{"compound": "monoclinic BiCaBS4", "space_group": "C2/m", "method": "r2SCAN+rVV10", "remark": "elastically unstable", "elastic constant (C46) [GPa]": 4.6}
{"compound": "monoclinic C8H10Ag2N6O4S", "space_group": "C2/c", "method": "r2SCAN+rVV10", "elastic constant (C44) [GPa]": 13.4, "elastic constant (C55) [GPa]": 16.6, "elastic constant (C66) [GPa]": 11.9, "elastic constant (C15) [GPa]": -7.8, "elastic constant (C25) [GPa]": 1.3, "elastic constant (C35) [GPa]": -5.9}
{"compound": "monoclinic Na5SiAs3", "space_group": "P2_1/c", "method": "r2SCAN meta-GGA", "elastic constant (C46) [GPa]": 1.0}
{"compound": "Ti3Ni2Si3", "space_group": "Cmcm", "method": "r2SCAN meta-GGA", "elastic constant (C44) [GPa]": 102, "elastic constant (C55) [GPa]": 112, "elastic constant (C66) [GPa]": 114}
{"compound": "monoclinic H2SO4", "space_group": "C2/c", "method": "r2SCAN+rVV10", "elastic constant (C11) [GPa]": 77.7, "elastic constant (C12) [GPa]": 15.9, "elastic constant (C13) [GPa]": 4.3, "elastic constant (C22) [GPa]": 22.8, "elastic constant (C23) [GPa]": 12.7, "elastic constant (C33) [GPa]": 26.3}
{"compound": "triclinic C20H24Cd2Cl4N2O4", "space_group": "P-1", "method": "r2SCAN+rVV10", "elastic constant (C11) [GPa]": 39.7, "elastic constant (C12) [GPa]": 8.4, "elastic constant (C13) [GPa]": 3.7, "elastic constant (C22) [GPa]": 17.6, "elastic constant (C23) [GPa]": 8.4, "elastic constant (C33) [GPa]": 16.7}
{"compound": "tetragonal NbZr4C4", "space_group": "I4/m", "method": "r2SCAN meta-GGA", "elastic constant (C11) [GPa]": 391, "elastic constant (C12) [GPa]": 85.3, "elastic constant (C13) [GPa]": 116, "elastic constant (C33) [GPa]": 365, "elastic constant (C44) [GPa]": 110, "elastic constant (C66) [GPa]": 153}
{"compound": "monoclinic MnNi2Te3", "space_group": "P2_1/m", "method": "r2SCAN+rVV10", "elastic constant (C44) [GPa]": 16.6, "elastic constant (C55) [GPa]": 16.4, "elastic constant (C66) [GPa]": 14.3, "elastic constant (C15) [GPa]": 3.1, "elastic constant (C25) [GPa]": 2.3, "elastic constant (C35) [GPa]": 13.5}
{"compound": "monoclinic C8H10N4OS2", "space_group": "P2_1", "method": "r2SCAN+rVV10", "elastic constant (C46) [GPa]": 0.5}
{"compound": "monoclinic NbAuS3", "space_group": "P2_1/m", "method": "r2SCAN+rVV10", "elastic constant (C11) [GPa]": 183, "elastic constant (C12) [GPa]": 28.0, "elastic constant (C13) [GPa]": 30.2, "elastic constant (C22) [GPa]": 170, "elastic constant (C23) [GPa]": 18.7, "elastic constant (C33) [GPa]": 50.5}
{"compound": "triclinic C15H14CoN2O4", "space_group": "P-1", "method": "r2SCAN+rVV10", "elastic constant (C45) [GPa]": -5.4, "elastic constant (C46) [GPa]": -1.2, "elastic constant (C56) [GPa]": -3.7}
{"compound": "Sc2MgIr3", "space_group": "Cmmm", "method": "r2SCAN meta-GGA", "elastic constant (C11) [GPa]": 281, "elastic constant (C12) [GPa]": 107, "elastic constant (C13) [GPa]": 125, "elastic constant (C22) [GPa]": 283, "elastic constant (C23) [GPa]": 125, "elastic constant (C33) [GPa]": 267}
{"compound": "monoclinic Au3YSi2", "space_group": "C2/m", "method": "r2SCAN meta-GGA", "remark": "elastically unstable", "elastic constant (C11) [GPa]": 146, "elastic constant (C12) [GPa]": 52.3, "elastic constant (C13) [GPa]": 80.7, "elastic constant (C22) [GPa]": 134, "elastic constant (C23) [GPa]": 62.4, "elastic constant (C33) [GPa]": 117}
{"compound": "Ca4P6N12S", "space_group": "I-43m", "method": "r2SCAN meta-GGA", "elastic constant (C11) [GPa]": 214, "elastic constant (C12) [GPa]": 114, "elastic constant (C44) [GPa]": 66.0}
{"compound": "Ta", "space_group": "Im-3m", "method": "r2SCAN meta-GGA", "elastic constant (C11) [GPa]": 275, "elastic constant (C12) [GPa]": 168, "elastic constant (C44) [GPa]": 76.7, "lab value": "C11 = 260.9 GPa (single crystal, 300 K), C12 = 160.9 GPa (bcc, 298 K), C44 = 81.8 GPa (bcc, single crystal, 300 K, adiabatic)"}
{"compound": "monoclinic SnNi5", "space_group": "C2/m", "method": "r2SCAN meta-GGA", "elastic constant (C44) [GPa]": 100, "elastic constant (C55) [GPa]": 63.6, "elastic constant (C66) [GPa]": 105, "elastic constant (C15) [GPa]": 36.2, "elastic constant (C25) [GPa]": -4.0, "elastic constant (C35) [GPa]": -22.6}
{"compound": "C4H6AgN3O3S", "space_group": "P-1", "method": "r2SCAN+rVV10", "elastic constant (C44) [GPa]": 11.9, "elastic constant (C55) [GPa]": 9.0, "elastic constant (C66) [GPa]": 10.5, "elastic constant (C14) [GPa]": -3.1, "elastic constant (C15) [GPa]": -0.9, "elastic constant (C16) [GPa]": -7.8}
{"compound": "monoclinic ordered Hf0.5Ti0.5CoSb", "space_group": "Pm", "method": "r2SCAN meta-GGA", "elastic constant (C44) [GPa]": 76.1, "elastic constant (C55) [GPa]": 76.7, "elastic constant (C66) [GPa]": 105, "elastic constant (C15) [GPa]": 0.3, "elastic constant (C25) [GPa]": 0.0, "elastic constant (C35) [GPa]": 0.0}
{"compound": "Hf2ZrCoCu2Al3", "space_group": "Amm2", "method": "r2SCAN meta-GGA", "elastic constant (C44) [GPa]": 66.0, "elastic constant (C55) [GPa]": 114, "elastic constant (C66) [GPa]": 111}
{"compound": "orthorhombic Mg2RhO5B", "space_group": "Pbam", "method": "r2SCAN meta-GGA", "elastic constant (C44) [GPa]": 46.0, "elastic constant (C55) [GPa]": 76.7, "elastic constant (C66) [GPa]": 122}
{"compound": "monoclinic Sc3Y2Sb2", "space_group": "C2/m", "method": "r2SCAN+rVV10", "elastic constant (C11) [GPa]": 115, "elastic constant (C12) [GPa]": 55.4, "elastic constant (C13) [GPa]": 37.0, "elastic constant (C22) [GPa]": 113, "elastic constant (C23) [GPa]": 47.8, "elastic constant (C33) [GPa]": 127}
{"compound": "triclinic LiInI4O12", "space_group": "P-1", "method": "r2SCAN+rVV10", "elastic constant (C24) [GPa]": -12.7, "elastic constant (C25) [GPa]": 8.4, "elastic constant (C26) [GPa]": -2.9, "elastic constant (C34) [GPa]": -13.9, "elastic constant (C35) [GPa]": -1.3, "elastic constant (C36) [GPa]": 5.4}
{"compound": "monoclinic AuLa4Te2Se", "space_group": "P2/m", "method": "r2SCAN+rVV10", "elastic constant (C46) [GPa]": 14.1}
{"compound": "LiInMo3O8", "space_group": "P3m1", "method": "r2SCAN+U", "elastic constant (C11) [GPa]": 373, "elastic constant (C12) [GPa]": 143, "elastic constant (C13) [GPa]": 118, "elastic constant (C33) [GPa]": 252, "elastic constant (C44) [GPa]": 77.9, "elastic constant (C14) [GPa]": -10.4}